MgZnIn, (11-20) film, about 9 Å thick, with Tl for the outermost In by r2SCAN => E_vac − EF 4.08 eV
(110) Y3ScAl4 surface (P4/mmm, No. 123), 4.9 Å film by AM05 (remark: doubtful: it includes the strain energy of another functional's geometry) => surface formation energy 1.32 J/m2
Y3Ru2Zn (P4/mmm), (101) surface, 12.9 Å film by WC (remark: doubtful: it includes the strain energy of another functional's geometry) => surface formation energy 1.88 J/m2
PtNi8 (I4/mmm), (100) surface, 15.0 Å film by PBEsol => total magnetic moment per atom 0.63 Bohr magnetons per atom
Mg6Pd2Zn (P-3m1), (11-20) surface, 9.2 Å film by HISS (remark: doubtful: it includes the strain energy of another functional's geometry) => surface formation energy 0.87 J/m2
(100) Zr2PdSi2 surface (Immm, No. 71), 5.7 Å film by SevenNet-0 (machine-learned potential) => surface formation energy 1.89 J/m2
Ba2MgCd (P4/mmm) by PBEsol => aggregate compressional wave velocity VP 2.808 km s⁻¹, shear sound speed (polycrystalline) 1.607 km s⁻¹, Debye temperature from elastic constants 159.2 K
(11-20) Hf3TiBi2P2 surface (P3m1, No. 156), 5.6 Å film by r2SCAN (remark: doubtful) => average DOS within approximately ±0.2 eV of the Fermi level 0.209 states/eV per atom
Mg3HgTe4 (P-43m) by PBEsol => formation energy from the elements -0.64 eV atom⁻¹
Sc2GaAl3N6 (P3m1, No. 156) by HSE06 => calculated width of the largest electronic gap close to EF 2.252 eV, calculated HOMO-LUMO gap 2.252 eV
Mg5ZnGeO8 (Immm, No. 71) by r2SCAN => enthalpy of mixing ΔH_mix from the Fm-3m end members Mg6GeO8 and Zn6GeO8 -1.028 meV per atom
Ba2Mg3Si4 (P-1, No. 2), Ba-site Sr (14-fold site), 1 in 8 by MS0 => average DOS within approximately ±0.4 eV of the Fermi level 0.215 states/eV per atom
ThCuAsO (P4/nmm) by r2SCAN => lattice constant a 3.965 Å, cell length c 8.465 Å; vs experiment: a = 3.961 Å
FePtPdNi (R3m), (11-20) surface, 4.0 Å film by HSE06 => calculated energy band gap 0.00 eV
Y4CN (Imma, No. 74) by HSE06 => average DOS within approximately ±0.4 eV of the Fermi level 0.503 states/eV per atom
HfZr2TaN4 (P3m1, No. 156), neutral Zr monovacancy (site 2 of 2), 32-atom cell, from the pure elements by MACE-MPA-0 (machine-learned potential) => defect formation energy 3.45 eV
4H-stannic sulfide, Sn-site Li, 1 in 8 by r2SCAN+rVV10 => calculated width of the largest electronic gap close to EF 0.757 eV, calculated HOMO-LUMO gap 0.000 eV; vs experiment: undoped SnS2 (4-layer polytype, P63mc): band gap 2.22 eV (optical absorption)
Hf3Cu2Zn3 (P-62m), neutral Xe interstitial, 24-atom cell by PBEsol => average DOS within approximately ±0.4 eV of the Fermi level 0.583 states/eV per atom
Sr3Zn3SiGe2 (R32, No. 155) by r2SCAN => shear sound speed (polycrystalline) 2.848 km s⁻¹, Debye temperature from elastic constants 322.8 K
(010) Tl2HgSe2 surface (Pbam, No. 55), 22.8 Å film by rev-vdW-DF2 => ionization potential 5.07 eV
InSb2Te3Se (Pm) by rev-vdW-DF2 => D_calc 6.382 g/cm^3, mean nearest-neighbor separation 2.984 Å, lattice constant a 7.470 Å, b-axis length 4.295 Å, cell length c 13.53 Å, angle between the a and c axes of the conventional cell 100.6 deg
Ba2OHI, slab cut parallel to the (100) plane, about 12 Å thick (on the ordered crystal's own axes), with Sr for the outermost Ba by sX-LDA => ionization potential 5.56 eV
BaZn2Sb2 (P-3m1) by optB88-vdW => average DOS within approximately ±0.2 eV of the Fermi level 0.050 states/eV per atom
Hf3BSe3 (P21/m) by LDA => average DOS within approximately ±0.4 eV of the Fermi level 0.255 states/eV per atom
Li4SeO5 (C2/c, No. 15), Se-site S, 1 in 4 by PBEsol => substitutional energy -1.64 eV
ZrTiPd (P4/nmm, No. 129), Zr-site W, 1 in 8 by PBEsol => average DOS within approximately ±0.4 eV of the Fermi level 0.860 states/eV per atom
Cd9Al2Zn13O24 (P3), far pair by SOGGA (remark: doubtful: the moment doesn't fit the electron count, so bands are partly filled on this k-mesh) => net magnetic moment of the simulation cell (spin only) 0.804 Bohr magnetons, maximum spin magnetic moment on a single atom 0.033 Bohr magnetons
(010) Ni2GaGe2 surface (Pmmn, No. 59), 8.2 Å film by HSE06 => calculated energy band gap 0.00 eV
TaNb3P4 (Cm) by r2SCAN => lattice constant a 11.92 Å, b-axis length 3.330 Å, cell length c 6.671 Å, angle between the a and c axes of the conventional cell 106.3 deg
JBW zeolite silicon(IV) oxide, neutral Si monovacancy (site 2 of 2), 36-atom cell by PBEsol => net magnetic moment of the simulation cell (spin only) 4 Bohr magnetons, maximum spin magnetic moment on a single atom 0.783 Bohr magnetons
CrMnNi6 (P4/mmm), neutral Ni vacancy (next to 4 Mn and 8 Ni), 32-atom cell, from the pure elements by r2SCAN => defect formation energy 1.89 eV
platinous sulfide (P42/mmc, No. 131), Pt-site Bi, 1 in 16 by WC => substitutional energy 1.03 eV